Simulation summary

PET-OMat-S (machine-learned potential) gives GeSi4C5 (R3m) an enthalpy of formation of -0.13 eV per atom.

r²SCAN+D3(BJ) predicts that Mo₂S₃Se (P2₁/m) has a unit-cell edge length a of 5.541 Å, a b-axis length of 3.201 Å, a unit cell dimension c of 12.55 Å, a theoretical density of 5.475 g/cc, an average nearest-neighbor distance of 2.419 Å and an interaxial angle β in the conventional cell of 90.40 degrees.

PBE+U predicts that a two-dimensional crystal of Cr₃CoS₄Br₄ has a net magnetization of 0.92 Bohr magnetons per atom.

PBE gives α-CsPbI₃ (Pm3̄m) an enthalpy of formation of -1.14 eV per atom. Experimentally, CsPbI3 (Pnma) has a formation enthalpy of -538.9 kJ/mol (solution calorimetry in DMSO).